Computed values

compound & symmetry & case & method & volume [A^3/atom] & observed \\
\hline
Ti$_2$PdO$_6$ & P-31m & - & r²SCAN+rVV10 & 12 & - \\
IrK$_2$BrF$_5$ & Cmcm & - & r²SCAN & 19 & - \\
Ag$_3$Ba$_2$O$_4$Br$_2$ & I4/mmm & - & r²SCAN & 23 & - \\
CdCaS$_2$ & F-43m & - & r²SCAN & 28 & - \\
AlCsSeI$_2$ & Immm & - & r²SCAN+rVV10 & 40 & - \\
TaBS & P6$_3$/mmc & - & r²SCAN+rVV10 & 14 & - \\
Cs$_2$MgTe$_2$O$_6$ & P-3m1 & - & r²SCAN+rVV10 & 19 & - \\
Ga$_4$Ni$_2$Li & P4/mmm & - & r²SCAN & 13 & - \\
Ag$_2$Rb$_2$F$_5$ & P4/mmm & - & r²SCAN & 19 & - \\
NiCuF$_4$ & P2$_1$/c & - & r²SCAN & 11 & - \\
Mg$_2$SrN$_2$ & P-3m1 & - & HSEsol & 14 & - \\
CrSm$_2$N$_3$ & Immm & no spin & PBE & 14 & - \\
LiSrAs & Pnma & - & r²SCAN+rVV10 & 23 & volume = 23.13 Å³/atom (295 K, diffraction) \\
KB3P4 & P-421m & - & r²SCAN+rVV10 & 16 & - \\
RuMnLa$_2$O$_6$ & R-3 & - & r²SCAN+U & 13 & - \\
AlY$_3$O$_6$ & Cmc2$_1$ & - & HSE06 & 13 & - \\
V2O(PO4) & I41/amd & - & PBE & 11 & - \\
low-cristobalite AlPO$_4$ & - & - & r²SCAN & 15 & AlPO4 (P3221): volume = 12.88 Å³/atom (298 K, diffraction) \\
Pb$_{15}$Nb$_2$Se$_3$ & P-6m2 & - & r²SCAN & 29 & - \\
Pr3ZnBi5 & P63/mcm & - & r²SCAN & 30 & - \\
V$_2$CsHS$_2$ & Cmcm & - & r²SCAN+rVV10 & 26 & - \\
NaSe & P-62m & - & r²SCAN & 26 & - \\
NiYAs & P4/nmm & - & PBE & 18 & - \\
MnNaAsO$_4$ & Pc & - & r²SCAN+U & 16 & MnNaAsO4 (Pnma): volume = 12.76 Å³/atom (diffraction) \\